First-principles data

[DFT-HSE06] zircon-type LuPO4 [I41/amd]: formation enthalpy = -3.21 eV per atom; vs expt.: formation enthalpy = -1956 kJ/mol (powder, 298.15 K, oxide-melt solution calorimetry)
[DFT-PBEsol] Co₅CuGa₄ [No. 123]: formation enthalpy = -0.20 eV per atom
[SevenNet-0 (machine-learned potential)] Sr₅Bi₂OS [No. 123]: formation enthalpy = -1.56 eV per atom
[DFT-PBEsol] CrNiAl2 [P4/mmm]: formation enthalpy = -0.30 eV per atom
[MS0] Ga2AsTe [P63/mmc]: formation enthalpy = -0.10 eV per atom
[DFT-PBEsol] AuInSn [C2/m]: formation enthalpy = -0.16 eV per atom
[r2SCAN+rVV10] VFeGaC [No. 186]: formation enthalpy = -0.26 eV per atom
[optB86b-vdW] InGa₆N₄As₃ [No. 160] (remark: doubtful: it includes the strain energy of another functional's geometry): formation enthalpy = -0.12 eV per atom
[vdW-DF2] manganese aluminum germanide [No. 107]: formation enthalpy = 0.06 eV per atom
[DFT-PBEsol] TiVAl [I4mm]: formation enthalpy = -0.17 eV per atom
[DFT-r2SCAN] Mg₂SnS₂Te [No. 156]: formation enthalpy = -1.00 eV per atom
[rev-vdW-DF2] Bi₂In₂Sb₂Te₉ [No. 12]: formation enthalpy = -0.20 eV per atom
[DFT-r2SCAN] Hf₂Rh₂Zn [No. 71]: formation enthalpy = -0.73 eV per atom
[DFT-HSE06] Sr2Fe2BiSbN [Cm] (remark: doubtful: it includes the strain energy of another functional's geometry): formation enthalpy = -0.52 eV per atom
[DFT (LDA)] PbCd₃SeTe₃ [No. 25] (remark: doubtful: it includes the strain energy of another functional's geometry): formation enthalpy = -0.28 eV per atom
[LAK] Ba₂TaPbO₆ [No. 123] (remark: doubtful: it includes the strain energy of another functional's geometry): formation enthalpy = -2.70 eV per atom
[DFT (LDA)] YNi₂Pb [No. 194] (remark: doubtful: it includes the strain energy of another functional's geometry): formation enthalpy = -0.36 eV per atom
[AM05] VMoNi₈ [No. 83] (remark: doubtful: it includes the strain energy of another functional's geometry): formation enthalpy = -0.15 eV per atom
[DFT-PBEsol] Ti₂Pt₆B [No. 225]: formation enthalpy = -0.59 eV per atom
[rev-vdW-DF2] Zn₂Al₂Te₅ [No. 164]: formation enthalpy = -0.31 eV per atom
[MACE-MPA-0 (machine-learned potential)] M'-lutetium tantalate [No. 13] (remark: doubtful: it relaxed to a cell whose proportions differ from the given one's by over 8%): formation enthalpy = -3.47 eV per atom
[PET-OMat-S (machine-learned potential)] LaIr2GaSi [I4mm]: formation enthalpy = -0.91 eV per atom
[r2SCAN+SOC] PbCdS₂ [No. 123]: formation enthalpy = -0.57 eV per atom
[DFT-r2SCAN] CaYCo2Ga [Imm2]: formation enthalpy = -0.12 eV per atom
[DFT-PBEsol] Ta₂Nb₂MoP₅ [No. 187], P-6m2 order with 7% unlike pairs: formation enthalpy = -1.00 eV per atom
[rev-vdW-DF2] Pd₆Se [No. 166] (remark: doubtful: it includes the strain energy of another functional's geometry): formation enthalpy = -0.03 eV per atom
[SevenNet-l3i5 (machine-learned potential)] VNiGe [No. 187]: formation enthalpy = -0.27 eV per atom
[PET-OMat-S (machine-learned potential)] Sc₂InS [No. 194]: formation enthalpy = -1.16 eV per atom
[rev-vdW-DF2] HfZrTiWS₈ [No. 10]: formation enthalpy = -1.34 eV per atom
[DFT-PBEsol] Co₄CuAg [No. 123]: formation enthalpy = 0.21 eV per atom
[DFT-r2SCAN] MgHg₄Zn₃Se₈ [No. 156]: formation enthalpy = -0.59 eV per atom
[optB88-vdW] ZrCr₂SiC₄ [No. 156] (remark: doubtful: it includes the strain energy of another functional's geometry): formation enthalpy = 0.03 eV per atom